Computed values

When AuGaTe2 in R3m is calculated with GGA-PBEsol (remark: doubtful: it includes the strain energy of another functional's geometry), the ΔHf is -0.1 eV atom⁻¹. We ran GGA-PBE on Si substituting for Al in Ga3AlAs4 in P3m1 (1 in 4) (remark: doubtful) and found that its total spin moment per cell is 0.210 μ_B and its max. atomic spin moment ms is 0.022 μ_B. We ran MACE-MPA-0 (machine-learned potential) on ordered Mg0.75Zn0.25SiO3 in C2, #5 (remark: doubtful: the cell and its end members may not have kept one structure) and found that its mixing energy relative to MgSiO3 and ZnSiO3 in the C2/c structure is 1.416 meV/atom. We ran PBE+D3(BJ) on Ge substituting for Ga (site 3 of 4) in Ga4SeS3 in P3m1 (1 in 16) (remark: doubtful: the moment doesn't fit the electron count, so bands are partly filled on this k-mesh) and found that its calculated largest energy gap near the Fermi level is 0.396 eV and its calculated energy gap between occupied and unoccupied states is 0.000 eV. When C(111) surface in Fd-3m, #227 (18.6 Å film with H-terminated surfaces) is calculated with HSE06@PBE, the calculated Eg (direct) is 3.256 eV. When bulk C (diamond, Fd-3m) is measured, the smallest direct gap is 7.02 eV (single crystal, 295 K, type IIb, optical). When BiPbP12 in P-1 is calculated with GGA-PBEsol, the atomic volume is 18 Å^3/atom. We ran optB88-vdW on S in Pm-3m, #221 and found that its atomic volume is 18 Å^3/atom. Measurements on S (Fddd) find a volume of 25.32 Å³/atom (diffraction). We ran GGA-PBEsol on D03 Fe3Si(110) surface (3.9 Å thick) and found that its specific surface energy is 2.6 J/m^2.